First-principles data

orthorhombic Cu2SiTe3 (C222) / DFT (r2SCAN) / theoretical electronic band gap: 0.0 eV
MnBO3 (R-3) / DFT-PBE / theoretical electronic band gap: 0.5 eV
delafossite LuAgO2 (R-3m) / hybrid DFT (HSE06) / theoretical electronic band gap: 3.5 eV
monoclinic Na2LiPO4 (Pc) / DD-r²SCANH / theoretical electronic band gap: 9.2 eV
cubic Zn3As2 (Pn-3m) / hybrid DFT (HSE06) / theoretical electronic band gap: 0.0 eV; vs experiment: Zn3As2 (I41/acd): band gap = 1.0 eV
L12 NaPb3 / DFT (r2SCAN) / theoretical electronic band gap: 0.0 eV; vs experiment: band gap = 0 eV (cubic, a metal, no gap)
CsRbPd2Cl6 (Fm-3m) / DFT (r2SCAN) / theoretical electronic band gap: 0.0 eV
CsCu3O2 (P-3m1) / DFT (r2SCAN) / theoretical electronic band gap: 1.7 eV
hexagonal ScVO4 (P6_422) / DFT-PBE / theoretical electronic band gap: 3.3 eV; vs experiment: ScVO4 (I41/amd): optical gap = 3.49 eV (77 K, lowest band of the luminescence excitation spectrum)
orthorhombic RbMnAlF6 (Imma) / r²SCAN+U / theoretical electronic band gap: 4.3 eV
monoclinic Pt5Te2Cl8 (C2/m) / hybrid DFT (HSE06) / theoretical electronic band gap: 2.1 eV
monoclinic MgScO(BO3) (C2/m) / DFT-PBE / theoretical electronic band gap: 3.7 eV